DFT results

[PBE] monoclinic Sc3B5N8 (space group C2) (remark: doubtful): hole effective mass mh* harmonically averaged over directions = 2.202 m0
[PET-OMat-S (machine-learned potential)] orthorhombic RuCo2NiSi8 (space group Cmmm): formation energy per atom = -0.39 eV/atom
[PBE] natrite (disodium carbonate), under biaxial strain of +1.5% in the (001) plane: lowest Γ-point phonon frequency excluding acoustic modes (imaginary reported as negative) = -81.48 cm^-1, mean electronic dielectric constant ε∞ = 2.319, orientationally averaged refractive index in the long-wavelength limit = 1.523; vs experiment: unstrained Na2CO3 (C2/m): refractive index = 1.535 (powder)
[LDA] trigonal MgBe2As2 (space group P-3m1): GH = 50.06 GPa, Young's modulus (Voigt–Reuss–Hill average) = 125.5 GPa, elastic constant C11 = 180.8 GPa, elastic constant C12 = 45.80 GPa, elastic constant C13 = 36.15 GPa
[PBE] rhombohedral ordered In0.5GaAl0.5O3 (space group R3): calculated band gap Eg = 2.39 eV
[PBEsol] Mg2Pd (space group P6222): mass density = 4.598 g/cc, mean nearest-neighbour (NN) spacing = 2.726 angstrom, lattice parameter along the a axis = 5.405 angstrom, unit-cell parameter c = 13.28 angstrom, Pd-site bond length averaged over the 10 nearest neighbours = 2.735 angstrom
[r²SCAN] HgTe (space group P63/mmc) (remark: doubtful: it includes the strain energy of another functional's geometry): relative energy vs. the P3221 polymorph = 113.9 meV/atom
[PW91] cubic Ba2PbTiO6 (space group Fm-3m): formation energy per atom = -2.49 eV/atom
[LDA] corundum-type diindium trioxide (space group R-3c), under biaxial strain of +2% in the (11-20) plane: calculated band gap Eg = 0.94 eV; vs experiment: unstrained In2O3 (corundum (α), R-3c): optical gap = 3.7 eV
[PET-OMat-S (machine-learned potential)] 1:2 ordered perovskite barium magnesium niobium oxide: volume = 14.3 Å3/atom; vs experiment: volume = 13.65 Å³/atom (diffraction)
[GLLB-SC] rock-salt sodium bromide, external pressure of 1.5 GPa: hole effective mass mh* harmonically averaged over directions = 1.120 m0
[LDA] orthorhombic IrCu3 (space group Cmmm), external pressure of 4 GPa: near-Fermi-level density of states (DOS, window half-width ≈ 0.2 eV) = 0.523 states/eV per atom, ⟨vF⟩ = 5.271 10⁵ m/s
[PBEsol] monoclinic MnSnS2 (space group C2/m) (remark: doubtful: it includes the strain energy of another functional's geometry): formation energy per atom = -0.39 eV/atom
[PBE+D3(BJ)] In2TeSe (space group R3m), -4.5% biaxial strain in the (0001) plane, other dimensions held: hole effective mass mh* harmonically averaged over directions = 0.306 m0, strain energy per atom = 34.49 meV/atom, ⟨σ∥⟩ (tension positive) = -4.189 GPa
[PET-OMat-S (machine-learned potential)] anhydrite (anhydrous calcium sulfate), under biaxial strain of -2.4% in the (001) plane: strain energy per atom = 7.537 meV/atom, ⟨σ∥⟩ (tension positive) = -4.090 GPa
[PBEsol] rhombohedral CdMnSe2 (space group R-3m): near-Fermi-level density of states (DOS, window half-width ≈ 0.4 eV) = 0.142 states/eV per atom, max. atomic spin moment ms = 4.635 Bohr magnetons
[PBEsol] trigonal GaBP2 (space group P3m1), under biaxial strain of -0.5% in the (0001) plane: volume = 15.5 Å3/atom
[LDA] zinc-blende gallium monoarsenide (space group F-43m): bulk modulus = 73 GPa; vs experiment: bulk modulus = 75.5 GPa (300 K, adiabatic)
[LDA] ScAl3N4 (space group Pm) (remark: doubtful): electron band mass = 1.21 m0
[r²SCAN] ScBN2 (space group R3m), on the lattice of InBN2: calculated smallest direct gap = 2.903 eV
[PBE] Hf2GeSiO8 (space group Pmmm): electron band mass = 0.39 m0
[PBE+D3(BJ)] trigonal ordered SnS0.5Se1.5 (space group P-3m1), external pressure of 1 GPa: electron band mass = 0.26 m0
[SevenNet-0 (machine-learned potential)] monoclinic InGa5N6 (space group Cm), under biaxial strain of -0.5% in the (001) plane: strain energy per atom = 0.542 meV/atom, ⟨σ∥⟩ (tension positive) = -1.407 GPa
[PBE+U] orthorhombic KMnGaF6 (space group Imma): max. atomic spin moment ms = 4.670 Bohr magnetons
[r²SCAN] monoclinic ordered Hf0.25Zr0.75O2 (space group C2/m), external pressure of 4 GPa: distance from hafnium to the furthest atom in its first coordination sphere = 2.179 angstrom, dilatation ΔV/V = -1.468 %
[HSE06@PBE] hexagonal silicon(IV) oxide (space group P6422), +0.75% strain applied along the [1-100] axis: calculated smallest direct gap = 7.647 eV; vs experiment: unstrained SiO2 (P42/mnm): optical gap = 8.75 eV (single crystal, 290 K, optical absorption threshold)
[MACE-MPA-0 (machine-learned potential)] trigonal IrCo2 (space group P3m1): GH = 129.1 GPa, Young's modulus (Voigt–Reuss–Hill average) = 332.6 GPa, ν (Hill average) = 0.288, longitudinal wave velocity of the polycrystalline aggregate = 5.599 km/s, S-wave velocity of the polycrystalline material = 3.054 km/s, Debye temperature (elastic) = 438.1 K
[PET-OMAD-S (machine-learned potential)] In2BAs3 (space group P3m1), +3% biaxial strain in the (0001) plane: strain energy per atom = 13.87 meV/atom, ⟨σ∥⟩ (tension positive) = 3.060 GPa
[PET-OMAD-S (machine-learned potential)] PbSn4Se5 (space group I4/mmm), +1.2% uniaxial strain along [100]: strain energy per atom = 0.438 meV/atom, uniaxial normal stress (compression negative) = 0.427 GPa
[PBE] spinel zinc indate: lattice parameter along the a axis = 9.054 angstrom, mass density = 6.425 g/cc, mean nearest-neighbour (NN) spacing = 2.100 angstrom, minimum first-shell distance around O = 2.057 angstrom, distance from oxygen to the furthest atom in its first coordination sphere = 2.209 angstrom
[LDA] Hf5NbN6 (space group P-3m1): near-Fermi-level density of states (DOS, window half-width ≈ 0.4 eV) = 0.308 states/eV per atom
[rSCAN] yttrium monochloride, 2D slab, isotropic in-plane strain of +2.4%: work function Φ = 4.34 eV